DFT results

With DFT-HSE06, we obtain for tetragonal LaMg4Ge3 [P4/mmm] (in the SrMg4Ge3 lattice) a calculated bandgap energy of 0.0 eV.

Measurements on YVO4 (I41/amd) find a band gap of 3.5 eV (host of activated phosphor). Calculations on YVO4 [I41/amd] with DFT-HSE06 yield a calculated bandgap energy of 4.4 eV.

With r2SCAN0, we obtain for orthorhombic BaPb2F6 [Immm] (pressure: 5 GPa) a calculated bandgap energy of 6.7 eV.

With r2SCAN-L, we obtain for MgScCuAg3 [R3m] a calculated bandgap energy of 0.0 eV.

With DFT-HSE06, we obtain for rhombohedral ordered BaS0.5Se0.5 [R-3m] (in the Pb2SSe lattice) a calculated bandgap energy of 2.3 eV.

With r2SCAN+SOC, we obtain for tetragonal Ti3Pt2Ga [P4/mmm] a calculated bandgap energy of 0.0 eV.

Experimentally, Sr3SiO (Pnma) has a band gap of 0.84 eV (powder, diffuse reflectance). With DFT-HSE06, we obtain for orthorhombic Sr3SiO [Imma] a calculated bandgap energy of 0.6 eV.

As measured, AuSn (P63/mmc) has a band gap of 0 eV (B8_1, a metal, no gap). With DFT-HSE06, we obtain for δ-AuSn a calculated bandgap energy of 0.0 eV.

Calculations on orthorhombic ordered C2Ge1.5Si1.5 [Imm2] with r2SCAN+rVV10 yield a calculated bandgap energy of 0.0 eV.

Calculations on monoclinic Cs3KRb2Au3I3 [Cm] with DFT-HSE06 yield a calculated bandgap energy of 3.6 eV.

Experiment gives InS (Pnnm) a band gap of 1.9 eV (single crystal, 300 K, optical measurements). Calculations on orthorhombic InS [Pnnm] with r2SCAN0 yield a calculated bandgap energy of 3.1 eV.

With DFT-r2SCAN, we obtain for tetragonal PdNi2Al [P4/mmm] (uniaxially strained by -1.5% along [001], zero transverse strain) a calculated bandgap energy of 0.0 eV.